Simulation summary

LaY3Sc4O12 (Pm) / HSE06 / calculated min. direct gap 6.19 eV / calculated Eg (with SOC) 6.18 eV / density ρ 5.17 g cm⁻³ / energy above the convex hull of competing phases 31 meV atom⁻¹
CsNbB2O6 (Pmn21) / r2SCAN / volume per atom 15 Å³/atom [experiment: volume = 14.58 Å³/atom (diffraction)]
ZrZn2 (P63/mmc) / r2SCAN / heat of formation -0.4 eV per atom [experiment: ZrZn2 (Fd-3m): formation enthalpy = -148 kJ/mol (298 K)]
MgHgCd2Se4 (I-42m) / HSE06 with spin-orbit coupling / HSE06+SOC band gap 1.48 eV / HSE06 valence-band split-off gap Δso 0.390 eV / HSE06 spin-splitting energy ΔE at the VBM 0.000 meV / linear spin-splitting coefficient at the valence band maximum (HSE06) 0.08 eV Å / Rashba contribution to the spin texture at the valence band edge (HSE06) 0.00 % / proportion of spin along one axis at the top of the valence band (HSE06 functional) 51 %